Crystal; Symmetry; Case; Theory; Remark; Result; expt.
Si2GeS6; Fdd2; -; GGA-PBEsol; -; "one-third of the trace of the high-frequency dielectric tensor 4.643; mean long-wavelength refractive index 2.155"; -
ZnSnO2; I4mm; -; GGA-PBEsol; doubtful; "one-third of the trace of the high-frequency dielectric tensor 5.325; mean long-wavelength refractive index 2.308"; -
LaY3Pd4O10; Pm; (001) biaxial strain, ε = +1.2%; GGA-PBEsol; doubtful; "one-third of the trace of the high-frequency dielectric tensor 7.540; mean long-wavelength refractive index 2.746"; -
rutile GeO2; P42/mnm; -; DFT-LDA; -; "one-third of the trace of the high-frequency dielectric tensor 4.316; mean long-wavelength refractive index 2.078; birefringence Δn (ne − no) 0.071"; "electronic permittivity = 4.4 (along c), refractive index = 2.05 (tetragonal, rutile); GeO2 (hexagonal, P3121): size of the birefringence = 0.04"